PBEsol predicts that tetragonal Ag4CuPd5 [P4/mmm, tetragonal] has a DOS within ~0.2 eV of E_F of 0.526 states/eV per atom.

SCAN gives Co4N [Pm-3m] (+2% uniaxial strain along [001], other dimensions held) a DOS within ~0.2 eV of E_F of 0.973 states/eV per atom, a spin polarisation in the vicinity of the Fermi level of -78.29 % and a highest spin moment of any atom of 2.056 μB. When Co4N (Pm-3m) is measured, the ordered moment is 1.48 μB (film, for Co, 300 K, XMCD).

r²SCAN predicts that MoGa [Pnma] has a DOS within ~0.2 eV of E_F of 0.947 states/eV per atom and a ΔE relative to I41/amd of 5.81 meV/atom.

HLE17 predicts that orthorhombic Nb2HfP [Cmcm, orthorhombic] (+1.5% biaxial strain in the (001) plane) has a DOS within ~0.2 eV of E_F of 0.479 states/eV per atom.

mBEEF predicts that tetragonal SnCu2BaGe [I4mm, tetragonal] has a DOS within ~0.2 eV of E_F of 0.380 states/eV per atom.

r²SCAN gives hexagonal Ni3TiSiGe [P-6m2, hexagonal] (at 6 GPa) a DOS within ~0.2 eV of E_F of 0.644 states/eV per atom.

PBEsol+SOC gives tetragonal Fe2UP2 [P4/nmm, tetragonal] (+1% biaxial strain in the (001) plane) a DOS within ~0.2 eV of E_F of 1.259 states/eV per atom, a highest spin moment of any atom of 0.099 μB and a maximum absolute m_orb over all atomic sites of 0.128 μB.

r²SCAN+rVV10 gives tetragonal ordered Mn3Si0.5Ge0.5C [I-42m, tetragonal] (+3% biaxial strain in the (001) plane, other dimensions held) a DOS within ~0.2 eV of E_F of 0.442 states/eV per atom, a spin polarisation in the vicinity of the Fermi level of -4.47 %, a highest spin moment of any atom of 3.225 μB, a strain energy per atom of 26.48 meV/atom and an average of the two in-plane principal stresses (tension taken as positive) of 11.13 GPa.

r²SCAN predicts that orthorhombic PtCo [Amm2, orthorhombic] has a DOS within ~0.2 eV of E_F of 0.729 states/eV per atom, a spin polarisation in the vicinity of the Fermi level of -60.50 % and a highest spin moment of any atom of 2.127 μB. In experiments on PtCo (CuAuI type, P4/mmm), the ordered moment is 1.6 μB (for Co, atomically ordered).

HSE12 gives tetragonal SnLa3O2 [I4/mmm, tetragonal] a DOS within ~0.2 eV of E_F of 0.233 states/eV per atom.

r²SCAN predicts that orthorhombic Al2CuIr [Cmme, orthorhombic] (at 1.5 GPa) has a DOS within ~0.2 eV of E_F of 0.074 states/eV per atom.

LDA gives rhombohedral ordered Mg0.8Hg0.2Te [R-3m, rhombohedral] a DOS within ~0.2 eV of E_F of 0.226 states/eV per atom.